PBE+U run on Gd₂Fe₁₇B₂ (C2/m) finished: largest single-site spin moment (m_max) = 7.070 μB
DFT-PBEsol run on Mg4GeBr4 (P-43m) finished: D_calc = 3.112 g/cc, average nearest-neighbor distance ⟨dNN⟩ = 2.733 Å, unit-cell edge length a = 6.392 Å, avg. NN distance at the Mg site (5 neighbors) = 2.790 Å
PBE0@PBE run on AlCl3, sheet, +1% biaxial strain in its plane finished: electron affinity χ = 1.47 eV
DFT-PBE run on layered hexagonal AlN (P63/mmc) finished: formation enthalpy = -1.30 eV atom⁻¹ [measured: AlN (P63mc): formation enthalpy -75.6 kcal/mol (single crystal, 298.15 K, oxygen combustion calorimetry)]
DFT (LDA) run on BiTaC2 (P63mc) (remark: doubtful) finished: N(E) within ~0.2 eV of EF = 0.182 states/eV per atom
DFT-PBE run on AlTaO₄ (Cmmm), -1% (100) biaxial strain finished: V/N = 10.4 A^3/atom [measured: unstrained AlTaO4 (C2/m): volume 11.73 Å³/atom (diffraction)]
HSE06@PBE run on Al3GaO6 (R3), +2% biaxial strain in the (0001) plane finished: calculated E_gap = 6.12 eV [measured: Al3GaO6 (alloy, R-3c): band gap 7.88 eV (film, XPS energy-loss onset)]
Tersoff (force field) run on 51R-SiC, +3% (0001) biaxial strain finished: V/N = 10.6 A^3/atom [measured: unstrained SiC (51-layer polytype, R3m): volume 10.34 Å³/atom (diffraction)]
DFT-PBEsol run on GeSb₂SeTe₃, freestanding sheet, uniaxial strain of +3.6% in the sheet plane, transverse to the shortest primitive vector, no Poisson relaxation (remark: doubtful) finished: electron affinity χ = 5.39 eV
HSE06@PBE run on SiC3 (Imm2), +2% uniaxial strain along [100] finished: calculated Eg (direct) = 2.245 eV
PBE+D3(BJ) run on NaCuH₂O₂ (Pccm) (remark: doubtful: it relaxed to a cell whose proportions differ from the given one's by over 8%) finished: formation enthalpy = -0.90 eV atom⁻¹
DFT-r2SCAN run on GaAlP₂ (P3m1), P = 6 GPa finished: unit-cell edge length a = 3.775 Å, cell length c = 12.45 Å, D_calc = 3.431 g/cc, average nearest-neighbor distance ⟨dNN⟩ = 2.317 Å, shortest Al–X distance (X in the first shell) = 2.316 Å, longest Al–neighbour distance in the first coordination sphere = 2.329 Å